Simulation summary

Q: What does a learned potential, at 300 K with vibrations, on a structure that the potential relaxed and DFT didn't give for Ga3HZr5 (P63/mcm)?
A: The MLIP atomic volume at 300 K with phonon contributions is 18.03 Å³ per atom.

Q: What does a learned potential, at 300 K with vibrations, on a structure that the potential relaxed and DFT didn't give for La2MgRu (Fm-3m)?
A: The MLIP atomic volume at 300 K with phonon contributions is 25.61 Å³ per atom.

Q: What does a learned potential, at 300 K with vibrations, on a structure that the potential relaxed and DFT didn't give for BiYb2 (I4/mmm)?
A: The MLIP atomic volume at 300 K with phonon contributions is 32.12 Å³ per atom.

Task: estimate the a learned potential, at 300 K with vibrations, on a structure that the potential relaxed and DFT didn't result for B2Hg2MgRh5 (P4/mbm).
Answer: MLIP atomic volume at 300 K with phonon contributions 13.56 Å³ per atom

Task: estimate the a learned potential, at 300 K with vibrations, on a structure that the potential relaxed and DFT didn't result for B2K3O6Sc (Pnnm).
Answer: MLIP atomic volume at 300 K with phonon contributions 13.44 Å³ per atom

Task: estimate the a learned potential, at 300 K with vibrations, on a structure that the potential relaxed and DFT didn't result for Y2Ni2Sn (Immm).
Answer: MLIP atomic volume at 300 K with phonon contributions 19.83 Å³ per atom

Q: What does a learned potential, at 300 K with vibrations, on a structure that the potential relaxed and DFT didn't give for SnNb2O6 (C2/c)?
A: The MLIP atomic volume at 300 K with phonon contributions is 12.86 Å³ per atom.
In the lab, it shows a volume of 12.87 Å³/atom (diffraction).

Task: estimate the a learned potential, at 300 K with vibrations, on a structure that the potential relaxed and DFT didn't result for Lu3MnPd8Sn4 (Pm-3m).
Answer: MLIP atomic volume at 300 K with phonon contributions 17.88 Å³ per atom

Q: What does a learned potential, at 300 K with vibrations, on a structure that the potential relaxed and DFT didn't give for MnNi3O4 (Cmmm)?
A: The MLIP atomic volume at 300 K with phonon contributions is 9.56 Å³ per atom.

Q: What does a learned potential, at 300 K with vibrations, on a structure that the potential relaxed and DFT didn't give for Ca4Ge6Pt7 (Im-3m)?
A: The MLIP atomic volume at 300 K with phonon contributions is 17.77 Å³ per atom.

Q: What does a learned potential, at 300 K with vibrations, on a structure that the potential relaxed and DFT didn't give for As7Cu3Ge4 (R3)?
A: The MLIP atomic volume at 300 K with phonon contributions is 21.48 Å³ per atom.

Q: What does a learned potential, at 300 K with vibrations, on a structure that the potential relaxed and DFT didn't give for Al4Be4P8Y (P-3m1)?
A: The MLIP atomic volume at 300 K with phonon contributions is 17.90 Å³ per atom.

Task: estimate the a learned potential, at 300 K with vibrations, on a structure that the potential relaxed and DFT didn't result for Ba4MgRh6Sb6 (Im-3m).
Answer: MLIP atomic volume at 300 K with phonon contributions 24.01 Å³ per atom

Q: What does a learned potential, at 300 K with vibrations, on a structure that the potential relaxed and DFT didn't give for B6Co2Gd (Immm)?
A: The MLIP atomic volume at 300 K with phonon contributions is 8.95 Å³ per atom.

Q: What does a learned potential, at 300 K with vibrations, on a structure that the potential relaxed and DFT didn't give for CuS4Sc2 (Fd-3m)?
A: The MLIP atomic volume at 300 K with phonon contributions is 20.00 Å³ per atom.

Task: estimate the a learned potential, at 300 K with vibrations, on a structure that the potential relaxed and DFT didn't result for Ni3P10Si7 (Pmm2).
Answer: MLIP atomic volume at 300 K with phonon contributions 17.25 Å³ per atom

Q: What does a learned potential, at 300 K with vibrations, on a structure that the potential relaxed and DFT didn't give for CPbTi2 MAX phase?
A: The MLIP atomic volume at 300 K with phonon contributions is 15.40 Å³ per atom.

Task: estimate the a learned potential, at 300 K with vibrations, on a structure that the potential relaxed and DFT didn't result for InIr2Lu (Fm-3m).
Answer: MLIP atomic volume at 300 K with phonon contributions 17.40 Å³ per atom

Task: estimate the a learned potential, at 300 K with vibrations, on a structure that the potential relaxed and DFT didn't result for Lu2SnC (P63/mmc).
Answer: MLIP atomic volume at 300 K with phonon contributions 20.56 Å³ per atom

Q: What does a learned potential, at 300 K with vibrations, on a structure that the potential relaxed and DFT didn't give for BMgPbPd6 (P4/nmm)?
A: The MLIP atomic volume at 300 K with phonon contributions is 14.99 Å³ per atom.

Task: estimate the a learned potential, at 300 K with vibrations, on a structure that the potential relaxed and DFT didn't result for GeHo2InSn (Cmmm).
Answer: MLIP atomic volume at 300 K with phonon contributions 24.27 Å³ per atom

Q: What does a learned potential, at 300 K with vibrations, on a structure that the potential relaxed and DFT didn't give for BaLa2PtO5 (P4/mbm)?
A: The MLIP atomic volume at 300 K with phonon contributions is 15.67 Å³ per atom.
As measured, it has a volume of 15.73 Å³/atom (diffraction).

Task: estimate the a learned potential, at 300 K with vibrations, on a structure that the potential relaxed and DFT didn't result for Au3Ba4 (I-43d).
Answer: MLIP atomic volume at 300 K with phonon contributions 35.88 Å³ per atom

Task: estimate the a learned potential, at 300 K with vibrations, on a structure that the potential relaxed and DFT didn't result for Hg3Tb (P63/mmc).
Answer: MLIP atomic volume at 300 K with phonon contributions 22.91 Å³ per atom

Q: What does a learned potential, at 300 K with vibrations, on a structure that the potential relaxed and DFT didn't give for Cu3InPd2Zn4 (R-3m)?
A: The MLIP atomic volume at 300 K with phonon contributions is 14.21 Å³ per atom.

Q: What does a learned potential, at 300 K with vibrations, on a structure that the potential relaxed and DFT didn't give for Co3IrAs4 (Pm)?
A: The MLIP atomic volume at 300 K with phonon contributions is 14.02 Å³ per atom.

Q: What does a learned potential, at 300 K with vibrations, on a structure that the potential relaxed and DFT didn't give for Ge6Na5Pt6 (Im-3m)?
A: The MLIP atomic volume at 300 K with phonon contributions is 18.66 Å³ per atom.

Q: What does a learned potential, at 300 K with vibrations, on a structure that the potential relaxed and DFT didn't give for BaCl6LaNa (P3)?
A: The MLIP atomic volume at 300 K with phonon contributions is 25.94 Å³ per atom.

Q: What does a learned potential, at 300 K with vibrations, on a structure that the potential relaxed and DFT didn't give for Mo3NaTe3 (P63/m)?
A: The MLIP atomic volume at 300 K with phonon contributions is 24.17 Å³ per atom.

Task: estimate the a learned potential, at 300 K with vibrations, on a structure that the potential relaxed and DFT didn't result for Ba5Rh6Sb6 (Im-3m).
Answer: MLIP atomic volume at 300 K with phonon contributions 25.33 Å³ per atom

Task: estimate the a learned potential, at 300 K with vibrations, on a structure that the potential relaxed and DFT didn't result for Cu2Zr (P6/mmm).
Answer: MLIP atomic volume at 300 K with phonon contributions 15.27 Å³ per atom